MACE-MPA-0 (machine-learned potential) run on Ba2AlNbO6 (space group P4/mmm), on the lattice of Pb2AlNbO6 finished: shear modulus (Hill average) = 106.1 GPa, Young's modulus (Hill average) = 266.0 GPa, elastic constant C11 = 332.1 GPa, elastic constant C12 = 119.3 GPa, elastic constant C13 = 117.9 GPa, elastic constant C33 = 257.8 GPa
PBEsol run on sulvanite-type copper niobium sulfide finished: shear modulus (Hill average) = 28.67 GPa, Young's modulus (Hill average) = 71.28 GPa, elastic constant C11 = 108.3 GPa, elastic constant C12 = 15.27 GPa, elastic constant C44 = 20.51 GPa
PBEsol run on ordered ScGa₀.₅Al₀.₅O₃ (space group R3) finished: shear modulus (Hill average) = 94.58 GPa, Young's modulus (Hill average) = 245.9 GPa, elastic constant C11 = 357.8 GPa, elastic constant C12 = 161.2 GPa, elastic constant C13 = 129.1 GPa
PET-MAD-S 1.6 (machine-learned potential) run on cesium bromide (space group P6₃/mmc) finished: shear modulus (Hill average) = 2.96 GPa, Young's modulus (Hill average) = 7.96 GPa, energy relative to the CsCl type structure = 61.29 meV/atom, Poisson's ratio (Hill average) = 0.343 [lab value: CsBr (Pm-3m): shear modulus = 8.8 GPa, Young's modulus = 22 GPa, Poisson's ratio = 0.27]
SevenNet-0 (machine-learned potential) run on Pt1 S3 Se1 Sn1 (space group Ima2) finished: shear modulus (Hill average) = 13.44 GPa, Young's modulus (Hill average) = 34.40 GPa, Poisson's ratio (Hill average) = 0.280, longitudinal speed of sound in a polycrystal = 2.791 km/s, transverse speed of sound in a polycrystal = 1.543 km/s, elastic Debye temperature = 177.5 K
MACE-MPA-0 (machine-learned potential) run on Al1 As3 B1 In2 Sb1 (space group Cm) finished: shear modulus (Hill average) = 18.82 GPa, Young's modulus (Hill average) = 50.63 GPa
PET-OMAD-S+D3(BJ) (machine-learned potential) run on Zn6S2Se3Te (space group P3m1) finished: shear modulus (Hill average) = 28.17 GPa, Young's modulus (Hill average) = 74.28 GPa, elastic constant C11 = 106.7 GPa, elastic constant C12 = 53.01 GPa, elastic constant C13 = 42.03 GPa, elastic constant C33 = 126.2 GPa
GFN1-xTB (tight binding) run on Nb (space group Im-3m) finished: shear modulus (Hill average) = 35.93 GPa, Young's modulus (Hill average) = 96.15 GPa, elastic constant C11 = 140.7 GPa, elastic constant C12 = 78.11 GPa, elastic constant C44 = 39.38 GPa, Poisson's ratio (Hill average) = 0.338 [lab value: shear modulus = 38 GPa (bcc), Young's modulus = 103 GPa (bcc, 298 K), C11 = 245.6 GPa (single crystal, 300 K), C12 = 134 GPa, C44 = 28.7 GPa (single crystal, 300 K), Poisson's ratio = 0.397 (bcc)]
PBEsol run on C3 Sn5 (space group P4̄3m) finished: shear modulus (Hill average) = 34.96 GPa, Young's modulus (Hill average) = 92.81 GPa, elastic constant C11 = 127.2 GPa, elastic constant C12 = 70.84 GPa, elastic constant C44 = 40.40 GPa, Poisson's ratio (Hill average) = 0.327
GFN1-xTB (tight binding) run on diamond cubic Si (space group Fd-3m) finished: shear modulus (Hill average) = 47.09 GPa, Young's modulus (Hill average) = 119.0 GPa, elastic constant C11 = 129.4 GPa, elastic constant C12 = 61.32 GPa, elastic constant C44 = 58.51 GPa, Poisson's ratio (Hill average) = 0.264 [lab value: shear modulus = 65 GPa (single crystal, approximate), Young's modulus = 160 GPa (diamond), C11 = 166 GPa (single crystal, 300 K), C12 = 64 GPa (cubic, single crystal, 298 K, adiabatic), C44 = 79.6 GPa (single crystal, 298 K, adiabatic), Poisson's ratio = 0.28 (298 K)]
PET-OMat-S (machine-learned potential) run on rock-salt silver chloride finished: shear modulus (Hill average) = 7.82 GPa, Young's modulus (Hill average) = 22.08 GPa, elastic constant C11 = 51.88 GPa, elastic constant C12 = 36.53 GPa, elastic constant C44 = 7.92 GPa, Poisson's ratio (Hill average) = 0.412 [lab value: shear modulus = 8.1 GPa (rocksalt), Young's modulus = 20 GPa, C11 = 59.2 GPa (rock-salt, single crystal, 300 K), C12 = 36.1 GPa (cubic, single crystal, 298 K), C44 = 6.25 GPa (single crystal, 293 K, ultrasonic), Poisson's ratio = 0.41 (cerargyrite)]
MACE-MPA-0 (machine-learned potential) run on Au1 La1 O6 Ti2 (space group P4/mmm) finished: shear modulus (Hill average) = 57.85 GPa, Young's modulus (Hill average) = 158.0 GPa, elastic constant C11 = 320.2 GPa, elastic constant C12 = 114.1 GPa, elastic constant C13 = 152.3 GPa, elastic constant C33 = 287.3 GPa
PBEsol run on Si3Ge5 (space group P-43m) finished: shear modulus (Hill average) = 54.28 GPa, Young's modulus (Hill average) = 132.3 GPa, elastic constant C11 = 132.3 GPa, elastic constant C12 = 51.60 GPa, elastic constant C44 = 66.20 GPa
GFN1-xTB (tight binding) run on Hg1 Pb4 Se1 Te4 (space group R3m) finished: shear modulus (Hill average) = 40.51 GPa, Young's modulus (Hill average) = 105.5 GPa, elastic constant C11 = 136.8 GPa, elastic constant C12 = 46.13 GPa, elastic constant C13 = 79.24 GPa, elastic constant C33 = 118.0 GPa
PBE+D3(BJ) run on indium monosulfide (space group P6₃/mmc) finished: shear modulus (Hill average) = 16.24 GPa, Young's modulus (Hill average) = 41.45 GPa, elastic constant C11 = 74.28 GPa, elastic constant C12 = 25.48 GPa, elastic constant C13 = 14.36 GPa
PET-OMat-S (machine-learned potential) run on Cr1 Mo5 N8 Zr2 (space group P2/m) finished: shear modulus (Hill average) = 171.2 GPa, Young's modulus (Hill average) = 427.7 GPa, Poisson's ratio (Hill average) = 0.249, longitudinal speed of sound in a polycrystal = 7.887 km/s, transverse speed of sound in a polycrystal = 4.560 km/s, elastic Debye temperature = 690.1 K
SevenNet-0 (machine-learned potential) run on ordered NaTa₀.₅Nb₀.₅O₃ (space group P4/mmm) finished: shear modulus (Hill average) = 96.78 GPa, Young's modulus (Hill average) = 247.5 GPa, elastic constant C11 = 308.2 GPa, elastic constant C12 = 173.4 GPa, elastic constant C13 = 77.70 GPa, elastic constant C33 = 403.6 GPa
rVV10 run on SnO (space group Pmn21) finished: shear modulus (Hill average) = 11.90 GPa, Young's modulus (Hill average) = 29.89 GPa, Poisson's ratio (Hill average) = 0.256
PBE run on magnesium germanium nitride (space group P3m1) finished: shear modulus (Hill average) = 69.99 GPa, Young's modulus (Hill average) = 177.5 GPa, elastic constant C11 = 233.6 GPa, elastic constant C12 = 88.52 GPa, elastic constant C13 = 59.08 GPa, elastic constant C33 = 268.0 GPa
MACE-MPA-0 (machine-learned potential) run on Co1 Mn1 P1 (space group P6̄2m) finished: shear modulus (Hill average) = 99.19 GPa, Young's modulus (Hill average) = 242.9 GPa, elastic constant C11 = 271.0 GPa, elastic constant C12 = 60.54 GPa, elastic constant C13 = 103.5 GPa, elastic constant C33 = 246.3 GPa
MACE-MPA-0 (machine-learned potential) run on Co8 Nb3 Ti1 (space group P4̄m2) finished: shear modulus (Hill average) = 67.91 GPa, Young's modulus (Hill average) = 184.5 GPa, elastic constant C11 = 312.3 GPa, elastic constant C12 = 160.9 GPa, elastic constant C13 = 178.1 GPa, elastic constant C33 = 296.7 GPa
PBE run on ordered InSb₀.₂₅As₀.₇₅ (space group P4̄3m) (remark: doubtful) finished: shear modulus (Hill average) = 17.69 GPa, Young's modulus (Hill average) = 46.91 GPa, elastic constant C11 = 61.66 GPa, elastic constant C12 = 36.57 GPa, elastic constant C44 = 22.27 GPa, Poisson's ratio (Hill average) = 0.326
PET-OMat-S (machine-learned potential) run on LiNbO3-type manganese metastannate finished: shear modulus (Hill average) = 70.15 GPa, Young's modulus (Hill average) = 182.3 GPa, elastic constant C11 = 265.9 GPa, elastic constant C12 = 122.1 GPa, elastic constant C13 = 101.5 GPa, elastic constant C33 = 200.9 GPa
SevenNet-l3i5 (machine-learned potential) run on ordered CuAl₀.₅Ga₀.₅O₂ (space group P3̄m1) finished: shear modulus (Hill average) = 64.07 GPa, Young's modulus (Hill average) = 170.1 GPa, elastic constant C11 = 239.1 GPa, elastic constant C12 = 80.40 GPa, elastic constant C13 = 106.0 GPa, elastic constant C33 = 508.7 GPa
PET-OMat-S (machine-learned potential) run on Al1 N3 Sc1 Y1 (space group Cm) finished: shear modulus (Hill average) = 104.5 GPa, Young's modulus (Hill average) = 257.5 GPa
PET-OMat-S (machine-learned potential) run on Al2 In1 N7 Sc4 (space group R3m) finished: shear modulus (Hill average) = 120.4 GPa, Young's modulus (Hill average) = 300.3 GPa, elastic constant C11 = 384.2 GPa, elastic constant C12 = 124.1 GPa, elastic constant C13 = 86.39 GPa, elastic constant C33 = 419.7 GPa
PET-OMat-S (machine-learned potential) run on Cs2SnPbI6 (space group P4/m) finished: shear modulus (Hill average) = 6.10 GPa, Young's modulus (Hill average) = 16.10 GPa, elastic constant C11 = 19.19 GPa, elastic constant C12 = 12.67 GPa, elastic constant C13 = 9.48 GPa, elastic constant C33 = 35.42 GPa
PET-MAD-S 1.6 (machine-learned potential) run on C1 Ga2 S1 (space group P3m1) finished: shear modulus (Hill average) = 58.63 GPa, Young's modulus (Hill average) = 145.3 GPa, elastic constant C11 = 225.3 GPa, elastic constant C12 = 62.94 GPa, elastic constant C13 = 31.10 GPa, elastic constant C33 = 155.8 GPa
PET-MAD-S 1.6 (machine-learned potential) run on C4 Hf1 Nb1 Ta2 (space group R3m) finished: shear modulus (Hill average) = 154.4 GPa, Young's modulus (Hill average) = 384.3 GPa, elastic constant C11 = 453.1 GPa, elastic constant C12 = 132.3 GPa, elastic constant C13 = 174.4 GPa, elastic constant C33 = 385.3 GPa
MACE-MPA-0 (machine-learned potential) run on Ga6 Ir6 Mg1 (space group P6/mmm) finished: shear modulus (Hill average) = 30.18 GPa, Young's modulus (Hill average) = 85.52 GPa, elastic constant C11 = 254.6 GPa, elastic constant C12 = 142.5 GPa, elastic constant C13 = 113.3 GPa, elastic constant C33 = 298.4 GPa
PET-OMAD-S+D3(BJ) (machine-learned potential) run on ZnGeN2 (space group R3m) finished: shear modulus (Hill average) = 78.69 GPa, Young's modulus (Hill average) = 204.1 GPa, elastic constant C11 = 292.9 GPa, elastic constant C12 = 118.2 GPa, elastic constant C13 = 89.64 GPa, elastic constant C33 = 323.8 GPa
PET-MAD-S 1.6 (machine-learned potential) run on zinc-blende mercury telluride finished: shear modulus (Hill average) = 8.86 GPa, Young's modulus (Hill average) = 24.67 GPa, energy relative to the wurtzite structure = -1.82 meV/atom, Poisson's ratio (Hill average) = 0.391, longitudinal speed of sound in a polycrystal = 2.548 km/s, transverse speed of sound in a polycrystal = 1.076 km/s [lab value: shear modulus = 14.7 GPa, Young's modulus = 39.4 GPa (290 K, Hill average from single-crystal stiffnesses), Poisson's ratio = 0.344 (isotropic average of measured elastic constants), longitudinal speed of sound = 2.76 km/s (298 K)]